Computed values

compound, symmetry, method, enthalpy of formation [eV per atom], measured
Li₂ZnGeSe₄, "I-4, #82", r2SCAN+rVV10, -0.89, -
RbSb, "P2₁/c, #14", r2SCAN+rVV10, -0.57, "RbSb (P212121): formation enthalpy -100 kJ/mol (298.15 K, National Bureau of Standards selected value)"
FeTeS, "Pmn2₁, #31", r2SCAN meta-GGA, -0.20, -
GeSi9, I-4, HSE06+D3, 0.00, -
Ag₂SeO₄, "Fddd, #70", HSE06 hybrid DFT, -0.49, formation enthalpy -420.5 kJ/mol (compiled standard enthalpy of formation)
GeMoO₂(PO₄), "P2₁/c, #14", r2SCAN+U+rVV10, -2.12, -
Li₆O₂Te, "P-31m, #162", HSE06 hybrid DFT, -1.64, -
BaSrTcO₅, "Pnma, #62", r2SCAN meta-GGA, -2.46, -